formula; space group; system; theory; remark; result; lab value
ordered Hf0.25Ti0.75O2; Immm; +1.5% [010] uniaxial strain, lateral dimensions fixed; r2SCAN; doubtful; electron effective mass 1.13 mₑ; -
Ti; Fm-3m; -; r2SCAN; -; "elastic stiffness coefficient c44 66.49 GPa; Poisson's ratio (Voigt–Reuss–Hill average) 0.344; longitudinal sound velocity vl (polycrystalline) 6.029 km s⁻¹; polycrystalline transverse sound velocity 2.938 km s⁻¹; Debye temperature (elastic) 379.6 K"; Ti (P63/mmc): Poisson's ratio 0.32 (polycrystal, 295 K), longitudinal speed of sound 6070 m/s, or 6.07 km/s (298 K), transverse speed of sound 3.12 km/s (at room temperature), Debye temperature 425 K (calorimetric, from low-temperature specific heat, critically selected value)
Ni2InSb; P21; -; r2SCAN; -; electronic density of states near the Fermi level (within about 0.2 eV) 0.428 states/eV per atom; -
calcite-type FeCO3; -; -; HSE06; -; largest single-site spin moment (m_max) 3.704 μ_B; ordered moment 5 μB (calcite type, for Fe, neutron diffraction)
ZrPtS2Se2; Pm; -; GW (G₀W₀@PBE); -; calculated smallest direct gap 1.258 eV; -
ordered MoS1.5Te0.5; P3m1; (0001) biaxial strain, ε = -3%; vdW-DF2; -; calculated electronic band gap 0.6 eV; -
Fe2CoPd; Cmmm; +2% biaxial strain in the (010) plane; PBEsol; -; volume 12 Å3/atom; -
Co3Si; P63/mmc; spins alternating (0001) planes; PBE; -; "electronic density of states near the Fermi level (within about 0.2 eV) 1.075 states/eV per atom; largest single-site spin moment (m_max) 0.000 μ_B"; -